- La2Zn2CdGa2 (space group C2/m): DFT-r2SCAN volume per atom 22.5 Å³ per atom
- monoclinic SiGeBi₆O₁₄ (space group C2): DFT-r2SCAN volume per atom 13.4 Å³ per atom
- tetragonal MoLaO₄ (space group I4₁/amd): r2SCAN+rVV10 volume per atom 16.1 Å³ per atom
- monoclinic Sn₅SrTe₆ (space group C2/m): DFT-PBEsol volume per atom 32.2 Å³ per atom
- trigonal FeMn (space group P3̄m1): DFT-PBEsol volume per atom 10.2 Å³ per atom
- monoclinic InZnAgTe₃ (space group Cm): DFT-PBEsol volume per atom 31.0 Å³ per atom
- monoclinic Ga₄YLaCa₂Si₃Ge (space group Cm): MACE-MPA-0 (machine-learned potential) volume per atom 22.0 Å³ per atom
- tetragonal CuCoTi₂ (space group P4mm): SevenNet-l3i5 (machine-learned potential) (remark: doubtful: it relaxed to a cell whose proportions differ from the given one's by over 8%) volume per atom 13.9 Å³ per atom
- monoclinic Mo₃WTa (space group Cm): DFT-PBEsol volume per atom 15.8 Å³ per atom
- monoclinic GaAl₃Hg₂Se₄ (space group Cm): DFT-PBEsol (remark: doubtful) volume per atom 26.6 Å³ per atom
- stannite-type InZn₂CuS₄: DFT-r2SCAN volume per atom 20.4 Å³ per atom
- PuSb (space group Fm-3m): DFT-r2SCAN volume per atom 31.3 Å³ per atom [expt.: volume = 30.15 Å³/atom (diffraction)]
- RbK3Cl8 (space group P1): PET-MAD-S 1.6 (machine-learned potential) volume per atom 33.1 Å³ per atom
- BeHgS2 (space group I-42d): DFT-PBEsol volume per atom 18.8 Å³ per atom
- orthorhombic Ni₄Pt₈V₃Ta (space group I222): DFT-r2SCAN volume per atom 13.8 Å³ per atom
- Ca2GeS4 (space group Fddd): DFT-HSE06 volume per atom 25.1 Å³ per atom